Calculated properties

Calculations on cubic Pt4ZrMg3 in Im-3m, #229 with PET-OMat-S (machine-learned potential) yield a heat of formation of -0.85 eV/atom.
Calculations on rhombohedral Cu2Te2Se in R-3m, #166 with DFT-PBEsol yield an average volume per atom of 21.3 Å3/atom.
With PBEsol+DMFT, we obtain for rhombohedral NiO2 (nickel(IV) oxide) in R-3m, #166 a largest persistent d-electron local moment in the paramagnet of 0.000 μB and a max. d-shell μ_inst of 1.190 μB.
With BEEF-vdW, we obtain for tetragonal Sc3S4 in I4/mmm, #139 ((100) plane strained biaxially by -1.6%) an average volume per atom of 19.4 Å3/atom.
Calculations on hexagonal Pd2Si3 in P63/mmc, #194 (-1.2% uniaxial strain parallel to [0001]) with hybrid DFT (HSE06) yield a density of electronic states g(E) within roughly 0.2 eV on either side of the Fermi level of 0.222 states/eV per atom.
With hybrid DFT (HSE06), we obtain for tetragonal Pt8W in I4/mmm, #139 a lowest Γ-point phonon frequency excluding acoustic modes (imaginary reported as negative) of 82.06 cm-1.
In experiments on AlAs (F-43m), the volume is 22.67 Å³/atom (diffraction). With M06-SX, we obtain for B8 aluminium arsenide an average volume per atom of 17.6 Å3/atom.
Calculations on tetragonal ordered ZnS0.5Se0.5 in P-4m2, #115 ((001) plane strained biaxially by +2.4%) with optB88-vdW yield an average volume per atom of 22.4 Å3/atom.
With SevenNet-0 (machine-learned potential), we obtain for trigonal Sc3Sb2Te in P-3m1, #164 a lowest Γ-point phonon frequency excluding acoustic modes (imaginary reported as negative) of 65.17 cm-1.
Calculations on orthorhombic ZnHgCdTe3 in Imm2, #44 with DFT-PBEsol yield a modulus of rigidity (Hill average) of 16.54 GPa, an E_Hill of 44.11 GPa, a Poisson's ratio (Voigt–Reuss–Hill average) of 0.334, a longitudinal sound velocity v_l (polycrystalline) of 3.177 km/s and a transverse wave speed c_T in a polycrystalline solid of 1.587 km/s.
With hybrid DFT (HSE06), we obtain for YTiC in P4/nmm a computed band gap of 0.00 eV.
Calculations on cubic WO2 (tungsten(IV) oxide) in Fm-3m, #225 ((001) plane strained biaxially by -0.5%) with hybrid DFT (HSE06) yield a density of electronic states g(E) within roughly 0.2 eV on either side of the Fermi level of 0.471 states/eV per atom, a mean Fermi velocity ⟨v_F⟩ of 2.521 10⁵ m/s, an elastic strain energy of -40.59 meV per atom and an avg. in-plane stress (+ = tension) of 11.35 GPa.